First-principles data

| compound | space group | system | functional | cell volume per atom [Å3/atom] | measured |
|---|---|---|---|---|---|
| bcc Sn | - | - | SevenNet-l3i5 (machine-learned potential) | 27.9 | Sn (I41/amd): volume = 27.06 Å³/atom (298 K, diffraction) |
| Na4Au2SbAs | Amm2, No. 38 | - | PET-OMAD-S (machine-learned potential) | 23.6 | - |
| BaSr2TiMoO8 | R3m, No. 160 | - | PET-OMAD-S (machine-learned potential) | 15.4 | - |
| HfO2 | Pa-3, No. 205 | pressurized to 3 GPa | PET-OMat-S (machine-learned potential) | 11.4 | HfO2 (P21/c) at ambient pressure: volume = 11.53 Å³/atom (diffraction) |